DFT-PBE predicts that CaCeZr2O7 (Imma) has an a-axis length of 7.438 angstrom, a unit-cell edge length b of 7.593 angstrom and a unit-cell edge length c of 10.62 angstrom.

PBE+D3(BJ) gives MoSSe (P-6m2, no. 187) an a-axis length of 3.212 angstrom and a unit-cell edge length c of 24.85 angstrom.

DFT-PBE gives Li<sub>2</sub>NbBiO<sub>6</sub> (R-3, no. 148) an a-axis length of 5.267 angstrom, a unit-cell edge length c of 14.48 angstrom, a crystallographic density D<sub>x</sub> of 5.896 g cm⁻³, an average nearest-neighbor distance of 1.985 angstrom and a shortest interatomic distance of 1.964 angstrom.

PBE+D3(BJ) predicts that SnCuO<sub>2</sub> (P4mm, no. 99) has an a-axis length of 3.858 angstrom, a unit-cell edge length c of 4.066 angstrom, a crystallographic density D<sub>x</sub> of 5.877 g cm⁻³, an average nearest-neighbor distance of 2.035 angstrom and an average interlayer spacing of 4.066 angstrom.

DFT-PBE predicts that HfN (hafnium nitride) (Immm, no. 71) has an a-axis length of 3.203 angstrom, a unit-cell edge length b of 3.207 angstrom, a unit-cell edge length c of 4.537 angstrom, a crystallographic density D<sub>x</sub> of 13.71 g cm⁻³, an average nearest-neighbor distance of 2.267 angstrom and an average distance between N and its 6 nearest neighbours of 2.267 angstrom. In the lab, HfN (NaCl type, Fm-3m) shows a density of 13.6 g/cm³.

DFT-PBEsol gives CuInO2 (P3m1) an a-axis length of 3.424 angstrom, a unit-cell edge length c of 5.350 angstrom, a crystallographic density D<sub>x</sub> of 6.432 g cm⁻³, an average nearest-neighbor distance of 2.057 angstrom and a shortest interatomic distance of 1.998 angstrom.

DFT-PBEsol predicts that BaHgO<sub>2</sub> (R-3m, no. 166) has an a-axis length of 4.096 angstrom and a unit-cell edge length c of 19.21 angstrom. When it is measured, a = 4.099, c = 19.355 Å (powder, diffraction).

DFT-r2SCAN gives an As-for-Si substitution (As<sub>Si</sub>) (site 2 of 7) in Sn<sub>5</sub>Si<sub>7</sub> (Cm, no. 8) (As doping level: 4.76%) an a-axis length of 18.09 angstrom, a unit-cell edge length b of 4.204 angstrom, a unit-cell edge length c of 8.373 angstrom, an average distance from the impurity site to the 4 nearest atoms of 2.681 angstrom and a relative change in mean atomic volume of 0.376 %.

PBE+D3(BJ) predicts that an As-for-Se substitution (As<sub>Se</sub>) (next to 2 Sn and 1 Zr) in ZrSnS<sub>2</sub>Se<sub>2</sub> (Pm, no. 6) (sublattice concentration 1/8) has an a-axis length of 5.721 angstrom, a unit-cell edge length b of 3.715 angstrom, a unit-cell edge length c of 6.675 angstrom, an average distance from the impurity site to the 3 nearest atoms of 2.765 angstrom and a relative change in mean atomic volume of -0.957 %.

DFT-PBEsol gives B substituting for C (site 5 of 5) in Hf2Si3C5 (P3m1) (1 in 15) an a-axis length of 3.280 angstrom, a unit-cell edge length c of 13.60 angstrom, an average distance from the impurity site to the 4 nearest atoms of 2.042 angstrom and a relative change in mean atomic volume of 1.403 %.

PBE+D3(BJ) predicts that Mo<sub>3</sub>VS<sub>8</sub> (P-6m2, no. 187) has an a-axis length of 3.146 angstrom and a unit-cell edge length c of 23.88 angstrom.

DFT-PBEsol predicts that a Pt-for-Ni substitution (Pt<sub>Ni</sub>) (site 1 of 2) in Ni<sub>3</sub>Fe (I4/mmm, no. 139) (sublattice concentration 1/24) has an a-axis length of 3.507 angstrom, a unit-cell edge length c of 7.004 angstrom, an average distance from the impurity site to the 12 nearest atoms of 2.528 angstrom and a relative change in mean atomic volume of 1.649 %.